First-principles data

Ba2LaRuO6 (space group P-1), +2% uniaxial strain along [100] by LAK -> maximum local spin moment 2.111 Bohr magnetons, energy relative to the unstrained structure 0.362 meV atom⁻¹, applied uniaxial stress (σ > 0 for tension) 1.123 GPa; vs experiment: unstrained Ba2LaRuO6 (P-1): ordered moment = 1.96 μB (powder, for Ru, neutron diffraction)
orthorhombic HfTi8 (space group Amm2) by PET-MAD-S 1.6 (machine-learned potential) -> G_H 55.89 GPa, Hill-averaged Young's modulus 142.2 GPa